When orthorhombic ZrGeSeS3 (Cmc21, orthorhombic) is calculated with r2SCAN+rVV10, the pressure coefficient of the band gap dE_g/dP is -65.0 meV/GPa, the computed change in band gap per unit volumetric strain is 1.80 eV, the computed direct-gap volume deformation potential a_V is 2.14 eV and the K is 27.8 GPa.
We ran r2SCAN+rVV10 on tetragonal Cu2BeSnTe4 (I-4, tetragonal) and found that its pressure coefficient of the band gap dE_g/dP is 24.2 meV/GPa, its computed change in band gap per unit volumetric strain is -1.38 eV, its computed direct-gap volume deformation potential a_V is -2.09 eV and its K is 56.7 GPa.
We ran r2SCAN meta-GGA on orthorhombic AgCrZrS4 (Imma, orthorhombic) and found that its pressure coefficient of the band gap dE_g/dP is -28.5 meV/GPa, its computed change in band gap per unit volumetric strain is 2.25 eV, its computed direct-gap volume deformation potential a_V is 2.25 eV, its volume dependence of the magnetic moment, ∂ln m/∂ln V is 0.42 and its K is 79.0 GPa.
We ran r2SCAN meta-GGA on tetragonal Rb2PdF5 (P4/mmm, tetragonal) and found that its pressure coefficient of the band gap dE_g/dP is -12.8 meV/GPa, its computed change in band gap per unit volumetric strain is 0.27 eV, its computed direct-gap volume deformation potential a_V is 0.24 eV, its volume dependence of the magnetic moment, ∂ln m/∂ln V is 0.22 and its K is 21.2 GPa.
When monoclinic Mg2BN2Br (C2/c, monoclinic) is calculated with r2SCAN meta-GGA, the pressure coefficient of the band gap dE_g/dP is 55.4 meV/GPa, the computed change in band gap per unit volumetric strain is -3.88 eV, the computed direct-gap volume deformation potential a_V is -4.05 eV and the K is 70.0 GPa.
We ran r2SCAN meta-GGA on monoclinic Cu2AsPO7 (Cm, monoclinic) and found that its pressure coefficient of the band gap dE_g/dP is -57.4 meV/GPa, its computed change in band gap per unit volumetric strain is 4.51 eV, its computed direct-gap volume deformation potential a_V is 4.66 eV, its volume dependence of the magnetic moment, ∂ln m/∂ln V is 0.01 and its K is 78.6 GPa.
We ran r2SCAN+rVV10 on Rb3Os2Br9 (P63/mmc) and found that its pressure coefficient of the band gap dE_g/dP is -59.6 meV/GPa, its computed change in band gap per unit volumetric strain is 1.10 eV, its computed direct-gap volume deformation potential a_V is 0.63 eV and its K is 18.5 GPa.
We ran r2SCAN+U on PbSb2O6-type MnSb2O6 and found that its pressure coefficient of the band gap dE_g/dP is -30.2 meV/GPa, its computed change in band gap per unit volumetric strain is 3.54 eV, its computed direct-gap volume deformation potential a_V is 3.54 eV, its volume dependence of the magnetic moment, ∂ln m/∂ln V is 0.04 and its K is 117 GPa.
We ran r2SCAN meta-GGA on huntite-type GdAl3(BO3)4 and found that its pressure coefficient of the band gap dE_g/dP is 31.5 meV/GPa, its computed change in band gap per unit volumetric strain is -6.12 eV, its volume dependence of the magnetic moment, ∂ln m/∂ln V is 0.01 and its K is 194 GPa.
We ran r2SCAN+rVV10 on monoclinic GaTeSe2 (Pm, monoclinic) and found that its pressure coefficient of the band gap dE_g/dP is -8.2 meV/GPa, its computed change in band gap per unit volumetric strain is 0.18 eV, its computed direct-gap volume deformation potential a_V is 0.18 eV and its K is 21.9 GPa.
We ran r2SCAN meta-GGA on ABW-type RbAlSiO4 and found that its pressure coefficient of the band gap dE_g/dP is 111 meV/GPa, its computed change in band gap per unit volumetric strain is -5.21 eV, its computed direct-gap volume deformation potential a_V is -5.21 eV and its K is 46.8 GPa.
When trigonal CaMg2P2 (P-3m1, trigonal) is calculated with r2SCAN meta-GGA, the pressure coefficient of the band gap dE_g/dP is -24.5 meV/GPa, the computed change in band gap per unit volumetric strain is 1.49 eV, the computed direct-gap volume deformation potential a_V is -0.51 eV and the K is 61.0 GPa.
When rhombohedral YInO3 (R-3c, rhombohedral) is calculated with r2SCAN meta-GGA, the pressure coefficient of the band gap dE_g/dP is 38.1 meV/GPa, the computed change in band gap per unit volumetric strain is -5.70 eV, the computed direct-gap volume deformation potential a_V is -5.14 eV and the K is 149 GPa.
We ran r2SCAN meta-GGA on monoclinic Zn2Ge3O8 (C2/m, monoclinic) and found that its pressure coefficient of the band gap dE_g/dP is 43.8 meV/GPa, its computed change in band gap per unit volumetric strain is -7.36 eV, its computed direct-gap volume deformation potential a_V is -7.31 eV and its K is 168 GPa.
We ran r2SCAN+U on monoclinic MnFeP4O12 (C2/c, monoclinic) and found that its pressure coefficient of the band gap dE_g/dP is -4.9 meV/GPa, its computed change in band gap per unit volumetric strain is 0.29 eV, its computed direct-gap volume deformation potential a_V is 0.30 eV, its volume dependence of the magnetic moment, ∂ln m/∂ln V is 0.01 and its K is 60.0 GPa.
We ran r2SCAN meta-GGA on BaSrF4 (P4/mmm) and found that its pressure coefficient of the band gap dE_g/dP is 43.7 meV/GPa, its computed change in band gap per unit volumetric strain is -2.92 eV, its computed direct-gap volume deformation potential a_V is -3.79 eV and its K is 66.8 GPa.
We ran r2SCAN+rVV10 on orthorhombic MoO2F2 (Pmc21, orthorhombic) and found that its pressure coefficient of the band gap dE_g/dP is -87.6 meV/GPa, its computed change in band gap per unit volumetric strain is 1.02 eV, its computed direct-gap volume deformation potential a_V is 1.14 eV and its K is 11.6 GPa.
When monoclinic FeF2 (C2/m, monoclinic) is calculated with r2SCAN+U, the pressure coefficient of the band gap dE_g/dP is 17.3 meV/GPa, the computed change in band gap per unit volumetric strain is -0.64 eV, the volume dependence of the magnetic moment, ∂ln m/∂ln V is 0.02 and the K is 37.1 GPa. Measurements on FeF2 (P42/mnm) find a bulk modulus of 100 GPa.
When C5H6N3Br (P-1) is calculated with r2SCAN+rVV10, the pressure coefficient of the band gap dE_g/dP is -157 meV/GPa, the computed change in band gap per unit volumetric strain is 1.52 eV, the computed direct-gap volume deformation potential a_V is 1.11 eV and the K is 9.7 GPa.
When monoclinic BaCaFeF7 (P2/c, monoclinic) is calculated with r2SCAN+U, the pressure coefficient of the band gap dE_g/dP is -10.5 meV/GPa, the computed change in band gap per unit volumetric strain is 0.67 eV, the computed direct-gap volume deformation potential a_V is 0.67 eV, the volume dependence of the magnetic moment, ∂ln m/∂ln V is 0.00 and the K is 63.5 GPa.
When Sr2CuF6 (Cmce) is calculated with r2SCAN meta-GGA, the pressure coefficient of the band gap dE_g/dP is 1.3 meV/GPa, the computed change in band gap per unit volumetric strain is -0.09 eV, the computed direct-gap volume deformation potential a_V is -0.24 eV, the volume dependence of the magnetic moment, ∂ln m/∂ln V is 0.04 and the K is 72.3 GPa.
When CsSmS2 (R-3m) is calculated with r2SCAN+rVV10 (remark: 4f levels left out), the pressure coefficient of the band gap dE_g/dP is -41.2 meV/GPa, the computed change in band gap per unit volumetric strain is 1.89 eV, the computed direct-gap volume deformation potential a_V is 1.77 eV and the K is 45.7 GPa.
When KZn2(HPO4)(PO4) (P-1) is calculated with r2SCAN meta-GGA, the pressure coefficient of the band gap dE_g/dP is 54.0 meV/GPa, the computed change in band gap per unit volumetric strain is -2.38 eV, the computed direct-gap volume deformation potential a_V is -2.50 eV and the K is 44.0 GPa.
When rhombohedral Sr3CaPtO6 (R-3c, rhombohedral) is calculated with r2SCAN meta-GGA, the pressure coefficient of the band gap dE_g/dP is 13.3 meV/GPa, the computed change in band gap per unit volumetric strain is -1.49 eV, the computed direct-gap volume deformation potential a_V is -1.26 eV and the K is 112 GPa.